| Formula | Space group | Case | Method | Cell volume per atom [A^3/atom] | experimental value |
|---|---|---|---|---|---|
| BaZnNiGa | R3m | - | r2SCAN | 22.9 | - |
| Ti3MoCN | Imm2 | - | MACE-MPA-0 (machine-learned potential) | 12.9 | - |
| YCu4Ga | Cmmm | - | PET-OMAD-S (machine-learned potential) | 14.7 | - |
| CdIn2S4 (cadmium thioindate) | I4/m | - | mBEEF | 27.7 | CdIn2S4 (Fd-3m): volume 22.48 Å³/atom (diffraction) |
| MgCuZn3O5 | Imm2 | - | SOGGA | 11.7 | - |
| Hf2Zr2VMoNi2 | I4mm | - | PBEsol | 16.6 | - |
| Cd3ZnO4 | P-43m | -1% biaxial strain in the (110) plane | MACE-MPA-0+D3(BJ) (machine-learned potential) | 15.2 | - |
| Sc2HfC2 | Immm | - | AM05 | 14.9 | - |
| inverse Heusler Mn2RuSn | F-43m | -1.5% biaxial strain in the (111) plane | HSE06 | 15.7 | - |
| Cd4HgS4Se | R3m | - | PET-OMat-S (machine-learned potential) | 27.0 | - |
| LaPt3P | P4mm | - | PET-MAD-S 1.6 (machine-learned potential) | 18.5 | - |
| Li2InGaSe4 | I-4 | at 1.5 GPa | PBEsol+D3(BJ) | 22.8 | - |